Computed values

According to PBEsol, Ga₃AlAsSb₃ (space group R3m, rhombohedral) (+3% biaxial strain in the (0001) plane) has a volume of 28 Å^3/atom.
At the PBEsol level, MnNiB₂P₂ (space group Pm, monoclinic) shows a volume of 11 Å^3/atom.
According to PET-MAD-S 1.6 (machine-learned potential), LaLuV₂O₈ (space group I4̄m2, tetragonal) has a volume of 14 Å^3/atom.
Experimentally, AlAs (F-43m) at ambient pressure has a volume of 22.67 Å³/atom (diffraction). At the PBEsol level, NiAs-type AlAs (space group P63/mmc) (at 4 GPa) shows a volume of 17 Å^3/atom.
At the MACE-MPA-0 (machine-learned potential) level, BaFe₂P₂I₂ (space group Immm, orthorhombic) (+0.5% uniaxial strain along [100]) (remark: doubtful: it relaxed to a cell whose proportions differ from the given one's by over 8%) shows a volume of 30 Å^3/atom.
In the lab, CaSnO3 (Pm-3m) shows a volume of 10.97 Å³/atom (diffraction). At the PBEsol level, cubic perovskite calcium stannate (space group Pm3̄m, cubic) shows a volume of 13 Å^3/atom.
At the PBE level, Mo₂Ru₃Co (space group Cm, monoclinic) (+0.8% uniaxial strain along [010]) shows a volume of 14 Å^3/atom.
At the PBE+D4 level, Ga₂AlAs₃ (space group P3m1, trigonal) shows a volume of 23 Å^3/atom.
At the Stillinger-Weber (force field) level, Cd₃S₂Se (space group P3m1, trigonal) shows a volume of 26 Å^3/atom.
At the LDA level, Ge₃C (space group P3m1, trigonal) shows a volume of 16 Å^3/atom.
At the PBEsol level, Cd4Se3Te (space group P3m1) (+3% uniaxial strain along [0001]) shows a volume of 30 Å^3/atom.
When SiP2O7 (P21/c) is measured, the volume is 10.88 Å³/atom (diffraction). At the PBEsol level, SiP₂O₇ (silicon pyrophosphate) (space group P6₃/m, hexagonal) (started as P63) shows a volume of 12 Å^3/atom.
According to rigid-ion Morse (force field), ordered Sn₀.₂₅Si₀.₇₅O₂ (space group C2, monoclinic) has a volume of 15 Å^3/atom.
Experiment gives K2NiO2 (I4/mmm) a volume of 20.06 Å³/atom (diffraction). At the PW91 level, K2NiO2 (space group I4/mmm) shows a volume of 20 Å^3/atom.
At the PBEsol level, ordered Ga₀.₅Al₁.₅O₃ (space group R3, rhombohedral) (-1.5% biaxial strain in the (11-20) plane) shows a volume of 9 Å^3/atom.
According to PBEsol, ordered W₀.₅Mo₀.₅O₃ (space group Amm2, orthorhombic) (-1% biaxial strain in the (001) plane) has a volume of 14 Å^3/atom.
Measurements on BiCu3S3 (P212121) find a volume of 19.26 Å³/atom (diffraction). At the PET-OMAD-S+D3(BJ) (machine-learned potential) level, BiCu₃S₃ (space group R3̄, rhombohedral) shows a volume of 17 Å^3/atom.
When Ag2O (Pn-3m) is measured, the volume is 17.50 Å³/atom (diffraction). At the r²SCAN+rVV10 level, cuprite-type Ag2O (space group Pn-3m) shows a volume of 18 Å^3/atom.
According to PBE, CdZnW₂O₈ (space group P2, monoclinic) (-0.8% uniaxial strain along [001]) has a volume of 12 Å^3/atom.
According to PBE, Au₅Al (space group R32, rhombohedral) has a volume of 18 Å^3/atom.
According to PET-OMAD-S (machine-learned potential), In₆P₅Sb (space group Cm, monoclinic) has a volume of 27 Å^3/atom.
Experimentally, Cu (Fm-3m) has a volume of 11.50 Å³/atom (diffraction). According to optB88-vdW, Cu (space group Fm-3m) has a volume of 12 Å^3/atom.
At the PBEsol level, SnGe2Si5 (space group P3m1) (at 4 GPa) shows a volume of 21 Å^3/atom.
According to PET-MAD-S 1.6+D3(BJ) (machine-learned potential), Ba₂HfZrO₆ (space group P4/mmm, tetragonal) (+1.5% uniaxial strain along [001]) has a volume of 15 Å^3/atom.